Simulation summary

crystal & space group & case & functional & remark & theoretical minimum direct energy gap [eV] & observed \\
\hline
SnGeSi2O8 & Imm2 & at 5 GPa & PBE0@PBE & - & 5.521 & - \\
Ga₂AlB₃N₆ & R3 & under 6 GPa & HSE06@PBE & - & 2.581 & - \\
Li6O2ClI & P4/mmm & - & HSE06@PBE & - & 5.858 & - \\
BiTeCl & - & sheet, -1.6% uniaxial strain along a shortest lattice vector & PBE+D3 & - & 1.851 & - \\
CsKHCl & P4mm & -1.2% uniaxial deformation along [001] & GW (G0W0@PBE) & - & 5.620 & - \\
LuAlO₃ & P6₃/mmc & -1.5% biaxial strain parallel to (101̄0) & PBEsol & - & 3.833 & - \\
LaYAl₂O₆ & P4/mmm & - & PBEsol & - & 3.230 & - \\
Y6ScGaN8 & P2/m & +1.2% biaxial strain in the (001) plane & PBEsol & - & 0.232 & - \\
GeSiAs₂O & Cc & -3.6% biaxial strain parallel to (100), zero out-of-plane strain & PBEsol & - & 0.720 & - \\
ordered Sn₀.₅Si₀.₅O₂ & Cmmm & -1% biaxial strain parallel to (010) & HSE06@PBE & - & 4.305 & - \\
GeZrO4 & P21/m & +2% uniaxial strain along [010] & HSE06@PBE & - & 5.796 & - \\
CdSnO2 & P4mm & - & HSE06 & - & 1.615 & - \\
NaLaSn₂O₆ & I4̄2m & +2% biaxial strain parallel to (110) & HSE06@PBE & - & 3.280 & - \\
ordered In₀.₂₅Ga₀.₇₅Se & P3m1 & +2.4% [112̄0] uniaxial strain, lateral dimensions fixed & optB86b-vdW & - & 0.277 & - \\
SrCaSi & Pnma & +2% biaxial strain parallel to (001), zero out-of-plane strain & TPSS & - & 0.549 & - \\
Ge2SbS2I3 & Cmcm & at 1 GPa & HSE06@PBE & - & 1.367 & - \\
BN & F4̄3m & - & PBEsol & - & 8.758 & BN (hexagonal (layered), P63/mmc): smallest direct gap 6.42 eV (film, 300 K, photocurrent excitation spectroscopy) \\
ScGaAl₂O₆ & R3 & - & HSE06 & - & 6.545 & - \\
HfTi3O8 & C2/m & -0.75% uniaxial strain along [001] & r2SCAN & - & 2.327 & - \\
cinnabar-type HgTe & - & - & HSE06 & - & 0.951 & HgTe (zincblende, F-43m): band gap 0.0 eV (298 K, zero-gap, direct) \\
montroydite (HgO) & Pnma & +2.25% shear strain between [001] and [100] & r²SCAN+D3(BJ) & - & 1.817 & - \\
TiSnO₄ & Pnc2 & - & GW (G0W0@PBE) & - & 4.223 & - \\
KLaHfO₄ & P4/nmm & - & HSE06 & - & 5.154 & - \\
4H-SiC & P6₃mc & -3% uniaxial deformation along [0001] & HSE06 & - & 4.400 & unstrained SiC (cubic, F-43m): smallest direct gap 6.0 eV (300 K) \\
Ba₂Si & Fm3̄m & +0.75% biaxial strain parallel to (001) & PBE & doubtful: the gap is so narrow that the bands may be crossed or inverted & 0.066 & - \\
Hg₂Zn₄Se₃Te₃ & P3m1 & +6.75% shear deformation between [112̄0] and [0001] & PBE+D3(BJ) & doubtful: the gap is so narrow that the bands may be crossed or inverted & 0.036 & - \\
GeSi2 & Imma & - & PBE0@PBE & - & 2.178 & - \\
ScBN₂ & R3m & constrained to the GaBN₂ lattice & GW (G0W0@PBE) & - & 3.812 & - \\
LaYLu₂O₆ & Pm & +2% uniaxial deformation along [100] & HSE06@PBE & - & 5.349 & - \\
WSe₂ & - & two-dimensional (2D) nanosheet, constrained to the WS₂ lattice & HSE03 & - & 2.598 & - \\
rutile HfO₂ & P4₂/mnm & - & GW (G0W0@PBE) & - & 5.517 & HfO2 (phase not stated): smallest direct gap 5.9 eV \\
InScN2 & P3m1 & - & GW (G0W0@PBE) & - & 1.855 & - \\